DFT results

Q: What does r2SCAN give for GdNiSb2 in P4/nmm, #129?
A: The formation energy from the elements is -0.7 eV per atom.

Q: What does a calculation of effective masses (r2SCAN on HSE06+D3's structure, without spin-orbit coupling) give for PbAsO3Cl in P-3, #147?
A: The effective hole mass mh* along the direction of smallest mass is 0.71 m0, the largest principal effective mass of holes is 1.08 m0, the splitting between the top two valence bands at the VBM is 0.87 eV, the minimum interband spacing to the next-higher band over near-edge electron states is 1.56 eV and the smallest energy separation to the next band among states near the valence band maximum is 0.57 eV.

Task: estimate the r2SCAN+rVV10 result for LuOs2As2(103) surface in I4/mmm, #139.
Answer: surface formation energy 1.1 J/m2

Task: estimate the r2SCAN result for ZrTi2Ga in Amm2, #38.
Answer: crystallographic density Dx 5.85 g/cm³, atomisation energy per atom 4.80 eV per atom and DOS at the Fermi level 0.726 per eV per atom

Task: estimate the r2SCAN+rVV10 result for CuHgIO6 in C2/m, #12.
Answer: formation energy from the elements -0.3 eV per atom

Task: estimate the DFT code (PBE) result for Ti on nitride planes Al·Al·Al·Al·Al·Al·Al·Al on GaN at −2.4% strain, In in channel plane 3 (remark: planes in order from the GaN).
Answer: sheet concentration Ns 25.4 10¹²/cm², average barrier height 1.74 eV, minimum buckling height of the nitride planes 0.61 Å, depth of the electron gas 5.92 Å and subband splitting ΔE 1.18 eV

Q: What does r2SCAN+rVV10 give for BaInSiH(10-17) surface in R-3m, #166?
A: The surface formation energy is 0.6 J/m2.

Q: What does r2SCAN give for Cu7Zn4S8 in Cm?
A: The atomic volume is 17 Å³ per atom.

Q: What does HSE06 give for MgBe2N2 in Pnma, #62?
A: The calculated E_gap is 5.3 eV.

Q: What does VASP (PBEsol) give for K-doped Cu2O (10^15.1 cm⁻³) grown at 700 °C with an anion share of 0?
A: The acceptor ionization energy is 0.145 eV and the log10 of the compensating charge concentration in cm⁻³ is 14.77.

Q: What does PBE give for NbRh in Pmma, #51?
A: The formation energy from the elements is -0.4 eV per atom.

Task: estimate the RPBE result for the (0001) surface of Ti3V2Sn3 in P63/mcm.
Answer: Cl adsorption energy (RPBE) -2.07 eV, *OH adsorption energy ΔE from RPBE -1.87 eV and RPBE adsorption energy of Cl relative to that of OH -0.19 eV

When LiYF4 (I41/a) is measured, the band gap is 10.0 eV (scheelite).
Task: estimate the r2SCAN result for scheelite lithium yttrium fluoride.
Answer: calculated E_gap 8.9 eV

Experiment gives Pt2Si (I4/mmm) a work function of 5.17 eV (photoemission in ultrahigh vacuum).
Task: estimate the r2SCAN result for the (101) surface of Pt2Si in I4/mmm.
Answer: WF 5.0 eV

Task: estimate the r2SCAN+rVV10 result for Mg3HgTe4 in P-43m, #215.
Answer: crystallographic density Dx 4.95 g/cm³, signed distance to the hull of all other phases (positive above) 84 meV/atom and atomisation energy per atom 2.75 eV per atom

Task: estimate the r2SCAN result for PaIr2B2C in I4/mmm.
Answer: crystallographic density Dx 14.38 g/cm³, signed distance to the hull of all other phases (positive above) -34 meV/atom, atomisation energy per atom 7.42 eV per atom and DOS at the Fermi level 0.49 per eV per atom

Task: estimate the DD-r2SCANH with spin-orbit coupling result for BiPO4 (bismuth(III) phosphate) in I4_1/amd, #141.
Answer: energy by which the lowest direct gap exceeds the band gap with the DD-r2SCANH functional 0.00 eV

Q: What does vdW-DF-cx give for TlIF4 in P4/m, #83?
A: The atomic volume is 23 Å³ per atom.

Q: What does PBE give for TiC on 2.1 nm HfO2 and 0.7 nm SiO2, oxygen plane with 3 vacant, contact plane with 4 vacant, second plane with 3 N?
A: The separation work is 9.35 J/m2.

Task: estimate the r2SCAN+rVV10 result for ZrGe2N4(0001) surface in R-3m, #166.
Answer: surface formation energy 0.3 J/m2

Task: estimate the r2SCAN result for SrNiN(001) surface in P4_2/mmc, #131 (non-spin-polarized).
Answer: surface formation energy 1.2 J/m2

Task: estimate the r2SCAN result for Na3TaO4 in C2/c.
Answer: energy gain on self-trapping of an excess electron 0.93 eV, electron polaron level depth (E_CBM − ε_pol) 2.26 eV and depth of the self-trapped electron level on Ta 2.26 eV

Task: estimate the evGW0 from r2SCAN result for Li3OI in Pm-3m.
Answer: minimum direct band gap (evGW0) 6.41 eV

Q: What does r2SCAN+rVV10 with independent particles and HSE06's gap, where absorption reaches 1 per μm give for cubic cesium tin(IV) bromide (gap: HSE06, wavelength: 589, thickness: 500)?
A: The E(α = 1 μm⁻¹) is 2.77 eV.